| Formula | Space group | Case | Theory | Remark | EA [eV] | measured |
|---|---|---|---|---|---|---|
| Ge2Si3 | C2/m | (001) slab, film thickness: 16.1 Å, termination: H | DFT (LDA) | - | 3.97 | - |
| BiSbTe3 | - | sheet | DFT (LDA) | - | 4.60 | - |
| Zn5S4Te | I-4m2 | (100) slab, film thickness 3.9 Å | DFT-PBEsol | doubtful: the cells may differ in a second way, such as a distortion that only some of them made, so their differences needn't come from the stated change | 3.19 | - |
| PbGeBr2I2 | P2/m | sheet, 3 layers | rVV10 | - | 4.48 | - |
| SrCuSb | P6_3/mmc | (11-20) slab, film thickness 4.5 Å | DFT-PBEsol | - | 2.81 | - |
| 4H-SnSe2 | P63mc | sheet, 1 layer | DFT (LDA) | - | 5.61 | SnSe2 (P-3m1): electron affinity 5.18 eV (n-type) |
| MoSTe | - | sheet | DFT-HSE06 | doubtful | 3.12 | - |
| NaCl-type calcium monoselenide | - | (110) slab, film thickness 8.4 Å | DFT-PBEsol | - | 2.54 | CaSe (Fm-3m): electron affinity 2.32 eV (temperature dependence of conductivity and thermionic emission) |
| LiAgF2 | Pmn2_1 | (100) slab, film thickness 9.4 Å | HSEsol | - | 4.61 | - |
| cristobalite-like GeSe2 | I-42d | (110) surface, 12.2 Å film | DFT (LDA) | - | 4.86 | - |
| In2SeS | P3m1 | sheet, 2 layers | revPBE+D3(BJ) | - | 4.37 | - |
| GaAl4P4As | R3m | (11-20) slab, film thickness 5.8 Å | DFT (LDA) | - | 5.28 | - |
| Al2NP | R3m | (11-20) slab, film thickness 7.0 Å | DFT (LDA) | - | 4.10 | - |
| ScAlN2 | Pmmn | (010) surface, 4.4 Å film | DFT-PBEsol | - | 2.50 | - |
| H2CdO2 | - | neutral missing O atom in a sheet, 35-atom supercell | DFT-r2SCAN | doubtful | 1.40 | - |
| Ga4AlSb5 | Imm2 | (100) surface, 8.8 Å film | DFT-PBE | - | 3.97 | - |
| BiSbSeTe2 | P2_1/m | sheet, 1 ML | DFT-HSE06 | - | 4.23 | - |
| KCaCO3F | P-6m2 | (11-20) surface, 5.2 Å film | DFT-r2SCAN | - | 1.25 | - |
| α-copper indium selenide | - | (110) slab, film thickness 8.2 Å | MS2 | - | 4.26 | CuInSe2 (chalcopyrite, I-42d): electron affinity 4.6 eV (p-type) |
| CaGaGeH | P3m1 | (11-20) slab, film thickness 10.4 Å | HSE06@PBE | - | 3.40 | - |
| In3PAs2 | P3m1 | (11-20) surface, 8.5 Å film | DFT-PBE | - | 3.97 | - |
| r-boron nitride | - | sheet, 3-layer | vdW-DF-C09 | doubtful | 1.72 | BN (cubic, F-43m): electron affinity -0.3 eV |
| potassium lutetium sulfide | R-3m | (11-20) slab, film thickness 8.0 Å | HSE06@PBE | - | 1.78 | - |
| GaTeCl | Pnnm | sheet, 1 ML | PBE+D3(BJ) | - | 4.24 | - |